crystal, symmetry, system, method, remark, calculated band gap Eg [eV], experiment
Mg2Nb2Zr, I4/mmm, -, HSE06 hybrid DFT, -, 0.00, -
In4GaAl3P8, I-4m2, -, HISS+SOC, -, 2.47, -
MgAs2, I4122, -, TASK, -, 1.77, -
PbCd2S3, Imm2, uniaxial strain ∥ [001]: +4.5%, DFT-LDA, -, 1.58, -
TiAu2Al, P63/mmc, -, r2SCAN meta-GGA, -, 0.00, -
ErAuCu4, F-43m, +2.4% biaxial strain in the (001) plane, HSE06 hybrid DFT, -, 0.00, -
ZrRu3Si2, P6/mmm, -, HSE06 hybrid DFT, -, 0.00, -
Al3PSb2, I-4m2, under biaxial strain of -1.5% in the (001) plane, PBEsol+D3(BJ), -, 0.74, -
Sr2Cu2Al, Immm, with the lattice vectors of Sr2Zn2Al, HSE06 hybrid DFT, -, 0.00, -
Cs2SrZn2Se2S2, C2/m, -, HSE12, -, 3.57, -
MgZnGeO4, Imma, -, GGA-PBEsol, -, 2.32, -
FeCo4, I4/m, -, HSE06 hybrid DFT, -, 0.00, -
RbIO3, R3m, with the lattice vectors of CsIO3, GW (G0W0@PBE), -, 5.30, unstrained RbIO3 (R3m): optical gap = 4.0 eV (at an unstated temperature)
Hf2ScN, P63/mmc, with the lattice vectors of Hf2InN, r2SCAN meta-GGA, -, 0.00, -
Au5Sn, C2/m, -, HSE06 hybrid DFT, -, 0.00, "Au5Sn (R32): band gap = 0 eV (a metal, no gap)"
IrRhZnAl, F-43m, -0.8% biaxial strain in the (110) plane, r2SCAN meta-GGA, -, 0.00, -
Ga2Al2N3P, Pmm2, -, r2SCAN meta-GGA, doubtful: the gap is so narrow that the bands may be crossed or inverted, 0.11, -
AgAsO3, R-3, -, SCAN, -, 0.80, -
YCuPdIn, F-43m, -, HSE06 hybrid DFT, -, 0.00, -
Cs4Rb2OTe2, C2/m, -, HSE06 hybrid DFT, -, 2.57, -
Ca3WO6, P21/c, +2.25% shear strain between [100] and [010], HSE06 hybrid DFT, -, 4.70, "unstrained Ca3WO6 (P21/c): band gap = 3.6 eV (powder, diffuse reflectance)"
Ba4PbO5, I4, -, WC, -, 2.31, -
AgHS, Aem2, under biaxial strain of +0.75% in the (100) plane, GW (G0W0@PBEsol), -, 3.14, -
Sc3ZnO, Pm-3m, -, DFT-LDA, -, 0.00, -